Computed values

According to r2SCAN+SOC, tetragonal Hf2N2S [I4/mmm, No. 139] (remark: doubtful) has an effective mass of electrons of 0.35 m_0.
According to PBEsol, trigonal TiAs2O6F2 [P-3m1, No. 164] (remark: doubtful) has a hole effective mass (harmonic mean over directions) of 2.068 m_0.
According to PBEsol, orthorhombic LiFeCl4 [Cmmm, No. 65] (remark: doubtful: it relaxed to a cell whose proportions differ from the given one's by over 8%) has a magnetization M of 0.00 Bohr magnetons per atom.
At the r²SCAN level, tetragonal Al4AsS3 [I4/mmm, No. 139] (+3.6% uniaxial strain along [001], other dimensions held) shows a softest optical mode frequency at q = 0 (negative if unstable) of -128.4 cm^-1.
At the PBE0 level, α-V2O5 [Pmmn] (+0.5% biaxial strain in the (001) plane) shows a calculated E_gap of 4.11 eV. When unstrained V2O5 (Pmmn) is measured, the band gap is 2.1 eV.
According to r2SCAN+SOC, AgZr2Sn [I4/mmm] has a heat of formation of -0.34 eV atom⁻¹.
According to PBEsol, tetragonal MnS [I-4m2, No. 119] has a maximum site-projected spin moment of 3.783 μB. In the lab, MnS (α, Fm-3m) shows an ordered moment of 5 μB (for Mn, 4.2 K).
At the SevenNet-l3i5 (machine-learned potential) level, hexagonal NbNi6Si [P-6m2, No. 187] shows a modulus of rigidity (Hill average) of 48.29 GPa, an aggregate Young's modulus Y (VRH) of 135.2 GPa, a c11 of 312.2 GPa, a c12 of 193.3 GPa, a c13 of 171.7 GPa and a c33 of 321.1 GPa.
At the v2-sregTM level, hexagonal GeHgSeTe [P-6m2, No. 187] shows an electronic DOS in a window of about ±0.2 eV centered on the Fermi energy of 0.079 states/eV per atom.
According to HSE06, tetragonal InGa2AlSb4 [P-42m, No. 111] (+1% biaxial strain in the (001) plane) has a unit-cell parameter a of 6.306 Å, a unit cell dimension c of 6.200 Å, a volumetric mass density of 5.173 g/cm³, an average distance from each atom to its closest neighbor of 2.702 Å, a distance from gallium to the closest atom in its first coordination shell of 2.687 Å and a maximum distance from Ga to its first-shell neighbors of 2.687 Å.
At the rev-vdW-DF2 level, 2H-WS2 [P63/mmc] (-4.5% uniaxial strain along [1-100]) (remark: doubtful: two programs disagree under rev-vdW-DF2) shows a c-axis phonon thermal conductivity κ_ph at T = 300 K of 2.624 W/m-K. When unstrained WS2 (P63/mmc) is measured, the thermal conductivity is 1.7 W/(m K) (along c, 295 K).
According to PET-MAD-S 1.6 (machine-learned potential), tetragonal W2Ru2CuAl3 [P4mm, No. 99] has a mean atomic volume of 14.4 Å^3/atom.